DFT-PBE gives monoclinic GaIn₂N₃ (space group Cm, monoclinic) a mass density of 6.509 g/cc, an average distance from each atom to its closest neighbor of 2.056 angstrom, a unit-cell edge length a of 12.76 angstrom, a b of 3.446 angstrom, a c of 8.199 angstrom and a β angle of the conventional unit cell of 104.9 degrees. PBEsol+D3 gives a (010)-oriented surface of monoclinic Cd₄BeSe₂Te₃ (space group Cm, monoclinic) (d_slab = 8.7 Å) a CBM depth below vacuum of 3.93 eV. WC gives the (0001) surface of CoNi3 (space group P63/mmc) (6.0 Å film) (remark: doubtful: it includes the strain energy of another functional's geometry) a surface energy σ of 2.25 J/m^2. rigid-ion Morse (force field) gives thortveitite (Sc2Si2O7) (space group C2/m) an atomic volume of 11.7 Å3/atom. In experiments on it, the volume is 11.47 Å³/atom (diffraction). HSEsol predicts that a (010)-oriented surface of monoclinic BiSb (bismuth antimonide) (space group P2₁/m, monoclinic) (d_slab = 6.7 Å) has a calculated band gap of 0.45 eV. DFT (LDA) gives a (110)-oriented surface of cubic boron monophosphide (d_slab = 6.4 Å) an IP of 5.90 eV. DFT-r2SCAN gives a neutral vacant W site (Va_W) (6-fold site) in rhombohedral W₂NbHfC₃ (space group R3m, rhombohedral) (supercell of 28 atoms) an average displacement of first-nearest-neighbor atoms away from the defect site of 0.044 angstrom and a largest displacement of a host atom of 0.120 angstrom. DFT-PBE gives tetragonal Cd₂Mg₄P₂ICl₅ (space group I4/mmm, tetragonal) a harmonic mean of the directional hole effective masses of 0.480 mₑ and an energy of mixing ΔE_mix (reference states: Mg₂CdPCl₃ and Mg₂CdPI₃, both in space group P4/mmm) of 1.494 meV/atom. HSE06@PBE gives a 2D sheet of rhombohedral HfSnO₃ (space group R3̄, rhombohedral) (2L) an IP of 5.48 eV. DFT-PBEsol predicts that a (101̄0)-oriented surface of trigonal Zr₃CN₂ (space group P3̄m1, trigonal) (d_slab = 8.5 Å) has an average distance from each atom to its closest neighbor of 2.140 angstrom, a film thickness measured between the outermost atomic centers of 7.114 angstrom and a minimum interatomic distance of 2.027 angstrom. DFT-r2SCAN predicts that the (100) surface of TiW (space group Cmmm) (6.3 Å film) has a near-Fermi-level density of states (DOS, window half-width ≈ 0.2 eV) of 1.601 states/eV per atom. DFT-PBE gives a (100)-oriented surface of monoclinic BiCdS₂Br (space group C2/m, monoclinic) (d_slab = 13.3 Å) an IP of 5.10 eV. revPBE predicts that a (100)-oriented surface of tetragonal hafnium(IV) oxide (d_slab = 7.1 Å) has a calculated E_g (direct) of 3.943 eV. As measured, bulk HfO2 (monoclinic, P21/c) has a smallest direct gap of 5.61 eV (powder, 300 K, diffuse reflectance). DFT-PBEsol predicts that a (110)-oriented surface of zinc-blende gallium mononitride (space group F4̄3m, cubic) (d_slab = 4.8 Å) has a CBM depth below vacuum of 4.27 eV. Experiment gives GaN (wurtzite, P63mc) an electron affinity of 4.1 eV (298 K). DFT-PBE gives a (010)-oriented surface of monoclinic Ga₃PAsSb (space group Cm, monoclinic) (d_slab = 4.1 Å) a surface energy σ of 0.41 J/m^2. PW91 predicts that a 2D sheet of hexagonal BN (boron nitride) (space group P6̄m2, hexagonal) (2L) has a calculated band gap of 4.46 eV. Experiment gives BN (P-6m2) an optical gap of 5.83 eV (film, 1 layer, UV-vis absorption). DFT (LDA) gives a neutral Sb vacancy in BiSbS3 (space group P-1) (30-atom cell) a calculated width of the largest electronic gap close to E_F of 0.714 eV and a calculated highest occupied to lowest unoccupied eigenvalue gap of 0.000 eV. DFT (LDA) gives a (100)-oriented surface of orthorhombic TiGeSi (space group Fdd2, orthorhombic) (d_slab = 6.1 Å) (remark: doubtful: it includes the strain energy of another functional's geometry) a surface energy σ of 2.19 J/m^2. DFT (LDA) predicts that neutral interstitial Al (Alᵢ) in trigonal Al₂GaAs₃ (space group P3m1, trigonal) (36-atom cell, chemical potentials of the pure elements) (remark: doubtful: it includes the strain energy of another functional's geometry) has a formation enthalpy of 2.28 eV. AM05 gives orthorhombic Sc₂LaS₃ (space group Immm, orthorhombic) a near-Fermi-level density of states (DOS, window half-width ≈ 0.4 eV) of 0.555 states/eV per atom. DFT-r2SCAN predicts that a (110) film of CuSe (about 8 Å thick, with O for the outermost Se) has a work function φ of 5.59 eV. DFT-PBE predicts that tetragonal HfTi₂CN₂ (space group I4/mmm, tetragonal) has a unit-cell edge length a of 3.133 angstrom and a c of 13.04 angstrom. DFT-r2SCAN gives a (0001)-oriented surface of hexagonal SnCu₃ (space group P6₃/mmc, hexagonal) (d_slab = 8.5 Å) a surface energy σ of 1.03 J/m^2. DFT-r2SCAN predicts that a (100)-oriented surface of tetragonal MgNa₄Te₂Cl₂ (space group I4/mmm, tetragonal) (d_slab = 11.8 Å) has a calculated band gap of 2.13 eV. DFT-PBEsol predicts that a (110)-oriented film of CoSi₂ (cobalt disilicide) (t ≈ 11 Å, outermost Si atoms replaced with Pt) has an average distance from each atom to its closest neighbor of 2.274 angstrom, a vertical distance between the top and bottom atoms of 9.567 angstrom and a nearest-neighbour separation between a substitutional atom and the host film of 2.345 angstrom. DFT (LDA) predicts that trigonal Sn₃Sr₂BaO₉ (space group P3̄m1, trigonal) has an atomic volume of 13.3 Å3/atom. DFT-PBE predicts that a (001)-oriented surface of rock-salt magnesium monosulfide (d_slab = 10.4 Å) has an IP of 5.60 eV. DFT-PBEsol gives a neutral Ce vacancy in ceria (CeO2) (space group Fm-3m) (24-atom cell) an average displacement of first-nearest-neighbor atoms away from the defect site of 0.104 angstrom and a largest displacement of a host atom of 0.104 angstrom. DFT-PBE predicts that a (100)-oriented surface of monoclinic Si₃C₂Ge (space group C2, monoclinic) (d_slab = 5.1 Å) (remark: doubtful) has a work function φ of 4.98 eV. DFT-PBEsol predicts that a neutral vacant Sr site (Va_Sr) in trigonal Sr₂BaO₃ (space group P3̄m1, trigonal) (supercell of 24 atoms) has a total spin magnetic moment of the cell of 2 μ_B and a maximum site-projected spin moment of 0.235 μ_B. DFT-PBE gives Ta2Nb2AsP3 (space group C2) an E_f of -0.90 eV per atom. DFT-PBEsol predicts that a (110)-oriented surface of cubic LaB₆ (lanthanum hexaboride) (space group Pm3̄m, cubic) (d_slab = 8.8 Å) has an average distance from each atom to its closest neighbor of 1.861 angstrom, a film thickness measured between the outermost atomic centers of 7.581 angstrom and a minimum interatomic distance of 1.645 angstrom.